compound, space group, case, method, remark, result, experiment
CrAgO2, "R-3m, No. 166", on the lattice of NaCrO2, MACE-MPA-0 (machine-learned potential), without LO-TO splitting, top optical phonon 546 cm-1, -
MoTeSe, -, "2D sheet, on the lattice of SnTeSe", DFT-PBEsol, -, density of states within about 0.2 eV of the Fermi level 1.021 states/eV per atom; spin polarisation near the Fermi level 43.89 %; largest spin moment on one atom 1.760 μB, -
graphite (C), "P63/mmc, No. 194", -, r2SCAN+rVV10, -, volume 8.7 Å³/atom, volume 8.82 Å³/atom (diffraction)
Co2Cu, I4/mmm, -, r2SCAN+rVV10, doubtful: it includes the strain energy of another functional's geometry, energy of formation 0.12 eV/atom, -
Y2O3, "R-3c, No. 167", +1.5% biaxial strain in the (0001) plane, GW (G₀W₀@PBEsol), -, computed band gap 5.71 eV, unstrained Y2O3 (Ia-3): band gap 5.8 eV
CaCdZn2O4, Amm2, +3% biaxial strain in the (010) plane, PBEsol+SOC, -, mean electron mass 0.18 m_e, -
FeYO3, "R-3c, No. 167", -, DFT-PBEsol, -, volume 10.4 Å³/atom, FeYO3 (Pnma): volume 11.19 Å³/atom (diffraction)
CdHgI4, P-4m2, "-2.25% biaxial strain in the (001) plane, other dimensions held", PBE+D3(BJ), -, "energy relative to the unstrained cell 5.088 meV/atom; mean in-plane stress, positive in tension -0.883 GPa", -
Ge2Ga2O5, "P-3m1, No. 164", at 1.5 GPa, rev-vdW-DF2, -, computed smallest direct gap 0.931 eV, -
Sr2ZrRuO6, I4/m, -, DFT-PBEsol, -, density of states within about 0.2 eV of the Fermi level 0.271 states/eV per atom; spin polarisation near the Fermi level -96.14 %; largest spin moment on one atom 1.079 μB, -
wurtzite BeSe, -, "+3% biaxial strain in the (0001) plane, other dimensions held", DFT-PBEsol, -, lowest optical phonon at the zone centre (negative if imaginary) 95.84 cm⁻¹; mean electronic relative permittivity 6.047, unstrained BeSe (F-43m): electronic permittivity 6.1
CdGeI4, "Pm, No. 6", "-2.25% uniaxial strain along [010], other dimensions held", PBE+D3(BJ), -, "energy relative to the unstrained cell 2.509 meV/atom; uniaxial stress, positive in tension -1.010 GPa", -
MnMgOS, "Cm, No. 8", "+3.6% uniaxial strain along [100], other dimensions held", DFT-PBE, -, net moment 0.00 μB/atom, -
RhNaO2, "Fd-3m, No. 227", -, PBE0@PBE, -, computed band gap 3.79 eV, "RhNaO2 (R-3m): band gap 1.8 eV (298 K, UV-vis diffuse reflectance)"
Pt2GeSi, P21/m, -, PET-OMat-S (machine-learned potential), -, energy of formation -0.57 eV/atom, -
Al4Cu2NiPt, "Pmm2, No. 25", +4.5% shear strain between [001] and [010], DFT-PBE, -, density of states within about 0.2 eV of the Fermi level 0.253 states/eV per atom; energy relative to the unstrained cell 1.934 meV/atom, -
BiTeCl, -, "2D sheet, -0.8% uniaxial strain along a shortest lattice vector", DFT-PBEsol, doubtful, ionization energy 5.83 eV, -
Mo3ZrTe8, "Pm, No. 6", "+2.4% uniaxial strain along [001], other dimensions held", DFT-r2SCAN, -, density of states within about 0.4 eV of the Fermi level 0.496 states/eV per atom, -
PVO4, I41/a, -, DFT-HSE06, doubtful, computed smallest direct gap 2.166 eV, -
CaF2, "Fm-3m, No. 225", +2% biaxial strain in the (001) plane, DFT-r2SCAN, -, lowest optical phonon at the zone centre (negative if imaginary) 251.1 cm⁻¹, -
3C-SiC, "F-43m, No. 216", -0.75% uniaxial strain along [110], DFT-PBE, -, computed band gap 1.29 eV, "unstrained SiC (3C, F-43m): band gap 2.2 eV (bulk)"
chalcopyrite MgSiN2, I-42d, -0.8% uniaxial strain along [001], DFT-PBEsol, -, computed band gap 3.39 eV, "unstrained MgSiN2 (wurtzite-type superstructure, orthorhombic, Pna21): band gap 5.6 eV (powder, X-ray absorption and emission spectroscopy)"
NbLaSe4, "I41/a, No. 88", -3% biaxial strain in the (001) plane, DFT-PBE, -, strain normal to the (001) plane 3.981 %, -
ordered Sn0.5Si0.5O2, "P-3m1, No. 164", -, DFT-PBE, -, density 2.599 g/cm³; mean distance to the nearest neighbour 1.744 Å; lattice constant a 5.601 Å, -
ordered CsPbCl0.5Br2.5, "Fmm2, No. 42", -0.8% biaxial strain in the (010) plane, DFT (LDA), -, "hole mass (harmonic mean over directions) 0.214 m_e; energy relative to the unstrained cell 0.714 meV/atom; mean in-plane stress, positive in tension -0.403 GPa", -
BaSr2Zr3O9, P-3m1, -, MACE-MPA-0+D3(BJ) (machine-learned potential), -, lowest optical phonon at the zone centre (negative if imaginary) -144.2 cm⁻¹, -
argutite (GeO2), -, -, DFT-PBEsol, -, density 6.106 g/cm³; lattice constant a 4.435 Å; lattice constant c 2.893 Å, "density 6.239 g/cm³ (α, tetragonal, 293 K), a = 4.403, c = 2.866 Å (rutile)"
ordered InSe0.75S0.25, "Pm, No. 6", -, DFT (LDA), -, computed smallest direct gap 0.281 eV, -
Y3FeAu4Cd, R-3, -, DFT-PBE, -, largest spin moment on one atom 2.960 μB, -
CdPbTe2, "R-3m, No. 166", -, PET-MAD-S 1.6 (machine-learned potential), -, bulk modulus 43 GPa, -
CdSiO3, "Cm, No. 8", -, DFT-PBE, -, energy of formation -1.78 eV/atom, "CdSiO3 (monoclinic, P21/c): formation enthalpy -1189 kJ/mol (298 K)"
TaGaK4Cl12, "R-3m, No. 166", -, DFT-HSE06, -, computed smallest direct gap 2.585 eV, -